[hybrid DFT (HSE06)] wurtzite GaSb: computed minimum direct energy gap = 0.74 eV, computed band-gap energy (incl. SOC) = 0.48 eV [expt.: GaSb (P63mc): band gap = 0.84 eV (nanostructure, monochromated valence EELS onset)]
[hybrid DFT (HSE06)] CsV3O8 (space group P21/m): computed minimum direct energy gap = 3.61 eV